{"compound": "Ge", "space_group": "P43212", "method": "RPBE", "V/N [A^3/atom]": 22.3, "expt.": "volume 20.45 Å³/atom (diffraction)"}
{"compound": "L12 AuAg3", "space_group": "Pm-3m", "method": "DFT-PBE", "remark": "doubtful", "N(E) within ~0.2 eV of EF [states/eV per atom]": 0.275}
{"compound": "IrSi", "space_group": "F-43m", "method": "DFT-PBEsol", "formation energy [eV per atom]": -0.09, "expt.": "IrSi (Pnma): formation enthalpy -128.8 kJ/mol (powder, high-temperature direct synthesis calorimetry)"}
{"compound": "WNbVSi6", "space_group": "P2", "method": "DFT (LDA)", "remark": "doubtful: the k-mesh, or the interpolation on it, may be too coarse", "N(E) within ~0.2 eV of EF [states/eV per atom]": 0.379}
{"compound": "MgCd3Se2Te2", "space_group": "P3m1", "method": "AM05", "V/N [A^3/atom]": 31.4}
{"compound": "Nb2W", "space_group": "Fmmm", "method": "DFT-PBEsol", "N(E) within ~0.2 eV of EF [states/eV per atom]": 0.875, "mean Fermi velocity ⟨vF⟩ [10⁵ m/s]": 5.823}
{"compound": "RuNi", "space_group": "R-3m", "system": "-0.75% biaxial strain in the (0001) plane", "method": "DFT-PBE", "relative change in the (0001) interplanar spacing [%]": 0.444}
{"compound": "SnGe2Si5", "space_group": "R3m", "method": "DFT-PBE", "lattice parameter a [angstrom]": 4.015, "unit cell dimension c [angstrom]": 39.46, "D_calc [g/cm^3]": 3.656, "average nearest-neighbor distance [angstrom]": 2.411}
{"compound": "GeSb2Se4", "system": "sheet", "method": "DFT-r2SCAN", "remark": "doubtful", "electron affinity [eV]": 4.67}
{"compound": "Cd4SSe2Te", "space_group": "Pm", "system": "biaxially strained by -2% in the (001) plane", "method": "DFT-PBEsol", "V/N [A^3/atom]": 28.2}
{"compound": "TaScO4", "space_group": "Cmmm", "method": "DFT-PBE", "remark": "doubtful", "average electron effective mass [m0]": 0.87}
{"compound": "ordered Mg0.5Zn0.5O", "space_group": "Pmmn", "system": "biaxially strained by -2% in the (010) plane", "method": "DFT-PBEsol", "remark": "without LO-TO splitting", "ω_max(Γ) [1/cm]": 561}
{"compound": "BaSnS3", "space_group": "P63/mmc", "method": "HSE06+D3(BJ)", "theoretical band gap Eg [eV]": 1.32}
{"compound": "SnPbCs2Br6", "space_group": "P4/mmm", "system": "(110) biaxial strain, ε∥ = +2.4%, ε⊥ = 0", "method": "DFT-PBE", "E_strain [meV per atom]": 6.089, "⟨σ∥⟩ (tension positive) [GPa]": 0.912}
{"compound": "HfNbTi2Si4", "space_group": "Pmm2", "system": "at 3 GPa", "method": "TPSS", "N(E) within ~0.2 eV of EF [states/eV per atom]": 0.564}
{"compound": "WC-type MoP", "method": "DFT-PBE", "formation energy [eV per atom]": -0.68}
{"compound": "Ag2TaNbO6", "space_group": "R3", "method": "RPBE", "formation energy [eV per atom]": -1.87}
{"compound": "8H-SiC", "space_group": "P63mc", "system": "-1.5% uniaxial strain along [11-20]", "method": "DFT-r2SCAN", "average electron effective mass [m0]": 0.38, "expt.": "unstrained SiC (α, wurtzite, P63mc): electron mass 0.6 m_e"}
{"compound": "MoZrN2", "space_group": "P-6m2", "method": "DFT (LDA)", "wavenumber of the lowest-lying optical phonon at the Brillouin zone centre (negative if imaginary) [1/cm]": 141.2}
{"compound": "In7N2P3As2", "space_group": "Cm", "system": "-1.5% biaxial strain in the (010) plane", "method": "GFN1-xTB (tight binding)", "E_strain [meV per atom]": 3.002, "⟨σ∥⟩ (tension positive) [GPa]": -1.353}
{"compound": "zinc-blende GaAs", "space_group": "F-43m", "method": "DFT-PBEsol", "lattice parameter a [angstrom]": 5.663, "D_calc [g/cm^3]": 5.291, "average nearest-neighbor distance [angstrom]": 2.452, "expt.": "a = 5.66 Å (zincblende, 298 K), density 5.32 g/cm³ (zincblende, 300 K)"}
{"compound": "Ga5As3Sb2", "space_group": "R3m", "system": "at 4 GPa", "method": "PET-OMAD-S (machine-learned potential)", "V/N [A^3/atom]": 23.5}
{"compound": "epsilon-SnCu3", "space_group": "Pmmn", "system": "uniaxial [001] strain of -1%", "method": "BLYP", "N(E) within ~0.2 eV of EF [states/eV per atom]": 0.287, "E_strain [meV per atom]": 0.290, "applied uniaxial stress (σ > 0 for tension) [GPa]": -0.560}
{"compound": "MoSe2", "system": "isolated sheet, biaxial strain ε∥ = -0.5%", "method": "DFT-PBE", "electron affinity [eV]": 3.79}